Calculated properties

ZrSiO4 (space group R-3m, no. 166), at 4 GPa / DFT (PBE) / cell length a 5.445 Å / unit cell dimension c 30.81 Å / mass density 2.309 g/cc / average nearest-neighbor distance 1.738 Å / distance from zirconium to the closest atom in its first coordination shell 1.894 Å / longest Zr bond length in the first coordination shell 1.982 Å [experiment: ZrSiO4 (phase not stated) at ambient pressure: density 4.7 g/cm³]
ordered W0.5Mo0.5Se2 (space group P-6m2, no. 187) / PBE+D3(BJ) / atomic volume 19.8 Å3/atom
Ag5CdPb2 (space group Pmm2, no. 25) / DFT (PBE) / electronic density of states near the Fermi level (within about 0.2 eV) 0.275 states/eV per atom
K2SnCSiO7 (space group P2_1/m, no. 11) / SevenNet-0 (machine-learned potential) / lowest zone-center optical phonon frequency (negative if imaginary) 43.65 cm^-1
Ba2ZrS4 (space group I4/mmm) / PET-OMAD-S (machine-learned potential) (remark: without LO-TO splitting) / maximum zone-center phonon frequency (no LO-TO splitting) 367 cm^-1
ZrHfPd2Si4 (space group Pm) / DFT (PBEsol) / atomic volume 15.9 Å3/atom
Ba4PbZr5O15 (space group Cmmm, no. 65) / DFT (PBE) (remark: doubtful) / orientationally averaged effective hole mass (harmonic average) 1.399 m0
CoIrAl2 (space group P4/mmm, no. 123) / DFT (PBEsol) / E_f -0.79 eV atom⁻¹
YPb3 (space group Pm-3m) / DFT (PBEsol) / atomic volume 27.7 Å3/atom [experiment: volume 28.05 Å³/atom (diffraction)]
ZnGaPS (space group R3m, no. 160), -1.5% equibiaxial strain in (0001) / DFT (PBEsol) / computed min. direct gap 1.755 eV
AuCu3Sn4 (space group P2/m, no. 10) / DFT-LDA (remark: doubtful: it includes the strain energy of another functional's geometry) / E_f -0.11 eV atom⁻¹
HfNbCrN3 (space group P3m1, no. 156) / DFT (PBEsol) / E_f -1.23 eV atom⁻¹
tetragonal AgGaS2 / DFT (PBEsol) (remark: without LO-TO splitting) / maximum zone-center phonon frequency (no LO-TO splitting) 351 cm^-1 [experiment: highest zone-centre phonon 368.3 cm⁻¹ (E(TO) mode)]
In2BSb3 (space group P-3m1, no. 164), +1% equibiaxial strain in (11-20) / DFT (PBEsol) / electronic density of states near the Fermi level (within about 0.2 eV) 0.441 states/eV per atom / average of the two in-plane principal stresses (tension taken as positive) 0.928 GPa
InGaPAs (space group R3m, no. 160), +2.4% equibiaxial strain in (0001), other strain components zero / DFT (PBE) / computed E_gap 0.00 eV
Sr2PtO2S2 (space group Imm2, no. 44), under uniaxial strain of -1% in the [001] direction / MACE-MPA-0 (machine-learned potential) / atomic volume 19.7 Å3/atom
Al4As3Sb (space group R3m) / PET-OMAD-S+D3(BJ) (machine-learned potential) / lowest zone-center optical phonon frequency (negative if imaginary) 44.49 cm^-1
LuTeF (space group R-3m, no. 166) / WC (remark: doubtful: the gap is so narrow that the bands may be inverted) / effective mass of electrons 0.33 m0
ZrSnS4, sheet, uniaxial strain εyy = +1%, y in-plane and ⊥ shortest lattice vector / DFT (PBE) / electron affinity (EA) 6.29 eV
TiTaN2 (space group R-3m, no. 166) / DFT (PBEsol) / atomic volume 9.9 Å3/atom
LuMn4Al8 (space group I4/mmm, no. 139), at 2 GPa / r2SCAN meta-GGA / atomic volume 14.0 Å3/atom
K2SnCl6 (space group Fm-3m, no. 225), at 1 GPa / HSE06 hybrid DFT / computed E_gap 3.64 eV
ordered Mg0.5Zn0.5O (space group P3m1, no. 156), P3m1 site ordering, fraction of unlike pairs = 17% / SevenNet-0 (machine-learned potential) / energy measured from that of the P3m1 ordering with an unlike-pair fraction of 33% 3.571 meV per atom
Na3YF6 (space group Fm-3m, no. 225) / r2SCAN meta-GGA / mass density 2.843 g/cc / average nearest-neighbor distance 2.321 Å / cell length a 8.596 Å / mean bond length between the Y site and its 6 nearest neighbours 2.138 Å
CsCl-type YZn / DFT-LDA / atomic volume 21.0 Å3/atom [experiment: volume 22.90 Å³/atom (diffraction)]
ScLaSi2O7 (space group C2, no. 5) / MACE-MPA-0 (machine-learned potential) / lowest zone-center optical phonon frequency (negative if imaginary) 79.08 cm^-1
ZrNbW2N4 (space group Pmm2), -1% biaxial strain in the (001) plane / r2SCAN meta-GGA / longest N bond length in the first coordination shell 2.275 Å / perpendicular strain ε⊥ along the (001) normal 0.693 %
perovskite KMgF3 / DFT (PBEsol) / computed E_gap 7.12 eV
CSi7 (space group Pm, no. 6) / PET-OMAD-S (machine-learned potential) / Voigt–Reuss–Hill shear modulus 59.27 GPa / VRH Young's modulus 148.9 GPa / polycrystalline Poisson's ratio ν (Hill average) 0.256 / Vickers hardness HV from an empirical formula 8.950 GPa / longitudinal sound speed in the polycrystalline material 8.463 km s⁻¹ / transverse acoustic velocity vT in polycrystalline form 4.846 km s⁻¹
baddeleyite-type HfO2 / DFT (PBE) / θD from elastic constants 452.9 K [experiment: Debye temperature 484 K (polycrystal, from elastic constants, from sonic-resonance elastic moduli)]
KNbO3 (space group Pm-3m), +2.25% biaxial strain in the (001) plane / DFT (PBEsol) / atomic volume 13.1 Å3/atom [experiment: unstrained KNbO3 (P4mm): volume 12.98 Å³/atom (diffraction)]
Pb6Sn2Se3Te5 (space group Amm2), +0.5% biaxial strain in the (001) plane / PET-OMat-S (machine-learned potential) / atomic volume 33.1 Å3/atom